Computed values

1. Na₂CdBr₄ (Cmmm, orthorhombic), -2.25% uniaxial strain along [001], other dimensions held: HSE06 calculated minimum direct energy gap 4.387 eV, median optical transition energy 9.551 eV, strain energy per atom 2.263 meV per atom, uniaxial stress σ (positive in tension) -0.895 GPa
2. CuTaNbSb₃ (I2₁2₁2₁, orthorhombic): LDA electronic DOS in a window of about ±0.4 eV centered on the Fermi energy 0.562 states/eV per atom
3. KHBr₂ (I4/mcm, tetragonal), +1.5% shear strain between [001] and [100]: PBEsol strain energy per atom 0.102 meV per atom, shearing stress 0.082 GPa
4. CoPt₃ (P4/mmm, tetragonal): PBEsol lowest ω_opt(Γ) (< 0 if imaginary) 85.53 1/cm
5. Fe₄ZnGaN₂ (P6̄m2, hexagonal): r²SCAN+rVV10 net spin moment 0.93 μ_B/atom
6. BiAs2ScSe2Te4 (Pm): rev-vdW-DF2 CBM effective mass 0.18 m_e
7. Pd₅Ag (C2/m, monoclinic), +2% biaxial strain in the (001) plane: HISS electronic DOS in a window of about ±0.2 eV centered on the Fermi energy 0.892 states/eV per atom
8. Rb3MnO4 (I-42m), at 0.5 GPa: PBEsol+U net spin moment 0.25 μ_B/atom
9. RuZrVN₂ (R3m, rhombohedral): PET-OMat-S (machine-learned potential) lowest ω_opt(Γ) (< 0 if imaginary) 102.2 1/cm
10. ordered IrAsTe₀.₂₅S₀.₇₅ (R3, rhombohedral): PBEsol CBM effective mass 0.58 m_e
11. Rb2MoOCl5 (I4mm), +1% biaxial strain in the (110) plane: DD-r²SCANH net spin moment 0.11 μ_B/atom
12. ordered Hf₀.₅Zr₀.₂₅Ti₀.₂₅O₂ (C2/m, monoclinic), +1% biaxial strain in the (001) plane: HSE06 calculated minimum direct energy gap 4.125 eV, mh* (harmonic average over directions) 2.021 m_e, strain energy per atom 2.302 meV per atom, average in-plane stress (σxx + σyy)/2 (tensile > 0) 3.314 GPa
13. AuZn₂Ag (P4/mmm, tetragonal): RPA@r²SCAN ΔEf -0.17 eV per atom
14. TaNb2SiC4 (P3m1), P3m1 order with 20% unlike pairs: PBEsol average volume per atom 13.0 Å³ per atom
15. ScPtAu₂ (P4/mmm, tetragonal): SevenNet-0 (machine-learned potential) modulus of rigidity (Hill average) 23.28 GPa, VRH-averaged elastic modulus E 66.27 GPa, c11 169.6 GPa, c12 139.2 GPa, c13 122.3 GPa, c33 183.8 GPa
16. Pt4Ni3PdAu4Al4 (I4mm), on the lattice of Pt4Ni3PdAu4Ga4: r2SCAN electronic DOS in a window of about ±0.4 eV centered on the Fermi energy 0.342 states/eV per atom
17. wurtzite InAs (P63mc): WC (remark: without LO-TO splitting) highest Γ-point phonon frequency 211 1/cm; vs experimental value: InAs (P63mc): highest zone-centre phonon 217.2 cm⁻¹ (nanostructure, 78 K, Raman scattering)
18. B19 WIr (Pmma, orthorhombic): r2SCAN average volume per atom 14.9 Å³ per atom; vs experimental value: volume 14.78 Å³/atom (diffraction)
19. Rh6Pt (C2/m): r²SCAN+rVV10 average volume per atom 13.8 Å³ per atom
20. Mg₄Co (Ibam, orthorhombic): HSE06 (remark: doubtful: it includes the strain energy of another functional's geometry) ΔEf 0.06 eV per atom
21. URu₃B₂ (P6/mmm, hexagonal): PBEsol net spin moment 0.22 μ_B/atom
22. AgSbS16F6 (C2/c), at 2 GPa: r²SCAN+D3(BJ)-ATM mh* (harmonic average over directions) 2.259 m_e
23. Ti₅Hf (Amm2, orthorhombic), on the lattice of Ti5Ta: LDA electronic DOS in a window of about ±0.2 eV centered on the Fermi energy 1.178 states/eV per atom
24. ordered Mg₀.₂₅Hg₀.₇₅S₀.₂₅Te₀.₇₅ (Pmm2, orthorhombic): PET-OMAD-S (machine-learned potential) modulus of rigidity (Hill average) 12.08 GPa, VRH-averaged elastic modulus E 33.06 GPa, Poisson's ratio (Hill) 0.368, polycrystalline longitudinal elastic wave velocity vl 2.895 km s⁻¹, transverse acoustic velocity vT in polycrystalline form 1.324 km s⁻¹, ΘD (elastic) 140.9 K